GGA-PBEsol run on UWB4 (space group Cmmm), (001) biaxial strain, ε = +3% (remark: doubtful) finished: maximum spin magnetic moment on a single atom = 0.222 Bohr magnetons
vdW-DF2 run on CrPt5 (space group P4/mmm), (001) biaxial strain, ε = +1% (remark: doubtful) finished: maximum spin magnetic moment on a single atom = 2.278 Bohr magnetons, E(ε) − E(0) = 3.515 meV atom⁻¹, direction-averaged in-plane stress σ_ip (positive for tension) = -0.906 GPa
DFT-LDA run on vanadium(IV) telluride (space group P63mc), at p = 1 GPa (remark: doubtful) finished: maximum spin magnetic moment on a single atom = 0.000 Bohr magnetons
PBE0 run on Na3PuO4 (space group Fmmm) finished: maximum spin magnetic moment on a single atom = 2.731 Bohr magnetons
HSE06 hybrid DFT run on CsNiO2 (space group Cmcm), alternating spin-up and spin-down (001) planes finished: maximum spin magnetic moment on a single atom = 0.850 Bohr magnetons
vdW-DF-C09 run on BaRhBiO6 (space group P-31c) finished: maximum spin magnetic moment on a single atom = 0.942 Bohr magnetons
HSE06 hybrid DFT run on Na5CoSeO2 (space group P4/mmm) finished: maximum spin magnetic moment on a single atom = 1.913 Bohr magnetons
SCAN run on CuMnO2 (space group P-1), (001) biaxial strain, ε = +2% finished: maximum spin magnetic moment on a single atom = 3.689 Bohr magnetons [experiment: unstrained CuMnO2 (triclinic low-temperature crednerite (C-1 setting), P-1): ordered moment = 3.03 μB (for Mn, 4 K, neutron powder diffraction)]
GGA-PBEsol run on Na2ReF6 (space group P-3m1) finished: maximum spin magnetic moment on a single atom = 2.321 Bohr magnetons
HSE06 hybrid DFT run on MnPdPtO6 (space group P-31c), spins ferromagnetic finished: maximum spin magnetic moment on a single atom = 3.052 Bohr magnetons
PBEsol+U run on MgMnMo2O8 (space group P2), +1% (010) biaxial strain, out-of-plane dimension fixed finished: maximum spin magnetic moment on a single atom = 4.572 Bohr magnetons
HSE06 hybrid DFT run on MnBi2O6 (space group P-31m), at the lattice parameters of MgBi2O6 finished: maximum spin magnetic moment on a single atom = 3.280 Bohr magnetons
GGA-PBEsol run on nickel titanium trioxide (space group R3) (remark: doubtful: the cell isn't fully relaxed) finished: maximum spin magnetic moment on a single atom = 1.505 Bohr magnetons, total energy minus that of the R32 configuration in which 88% of pairs are unlike = 14.78 meV atom⁻¹ [experiment: NiTiO3 (ilmenite, R-3): ordered moment = 2.25 μB (for Ni)]
r2SCAN+rVV10 run on Mo2VSe2Te4 (space group P3m1) finished: maximum spin magnetic moment on a single atom = 1.262 Bohr magnetons
PBE+U run on KAg2MnO3 (space group Pnma) finished: maximum spin magnetic moment on a single atom = 4.080 Bohr magnetons
HSE06 hybrid DFT run on Li3UO4 (space group I4/mmm) finished: maximum spin magnetic moment on a single atom = 1.076 Bohr magnetons